Ni7Ge [P-6m2] / r2SCAN (remark: doubtful) / orbital moment of the most magnetic element: 0.040 μB
Al₂S₅SeZn₃ [R3, rhombohedral], biaxially strained by +2% in the (0001) plane / HSE06 / lattice constant a: 6.807 Å / lattice constant c: 18.21 Å / density: 3.337 g/cm³ / mean distance to the nearest neighbour: 2.307 Å / shortest distance from Se to its first shell of neighbours: 2.396 Å / longest distance from Se to its first shell of neighbours: 2.396 Å
InAl5P2As4 [P3m1], -0.5% biaxial strain in the (0001) plane / PBEsol+SOC / electron effective mass: 0.33 electron masses
NaPRb₂ [P6₃/mmc, hexagonal] / PBEsol / lattice constant a: 5.264 Å / lattice constant c: 11.01 Å / density: 2.826 g/cm³ / mean distance to the nearest neighbour: 3.281 Å
Lu₃N₂Sn₂Ti [P3m1, trigonal] / HSE06 / density of states within about 0.2 eV of the Fermi level: 0.343 states/eV per atom
CuAu-I-type MnPt, +2.25% uniaxial strain parallel to [100] / PBEsol / volume: 14 Å³ per atom; vs experimental value: unstrained MnPt (P4/mmm): volume 14.66 Å³/atom (diffraction)
Rb2LiNiF6 [Fm-3m], spins alternating (001) planes / r²SCAN-L (remark: doubtful: the cells may differ in a second way, such as a distortion that only some of them made, so their differences needn't come from the stated change) / largest spin moment on one atom: 0.814 μB
Mn3Pt [Pm-3n], spins up-up-down / TM / density of states within about 0.2 eV of the Fermi level: 1.125 states/eV per atom / spin polarisation near the Fermi level: 19.94 % / largest spin moment on one atom: 2.639 μB; vs experimental value: Mn3Pt (Cu3Au type, Pm-3m): ordered moment 3 μB (for Mn, 77 K, atomically ordered)